Computed values

Crystal	Symmetry	Theory	Result	experiment
rhombohedral BaTiO3	R3m	LDA	average volume per atom 12.4 Å^3/atom	volume = 12.84 Å³/atom (diffraction)
Sc2O3	R-3	PBEsol	shear modulus (VRH average) 84.08 GPa; Hill Young's modulus E_H 212.6 GPa; elastic constant C11 325.2 GPa; elastic constant C12 124.7 GPa; elastic constant C13 74.42 GPa	Sc2O3 (Ia-3): shear modulus = 90.5 GPa (on a polycrystal), Young's modulus = 229 GPa (powder, sonic resonance)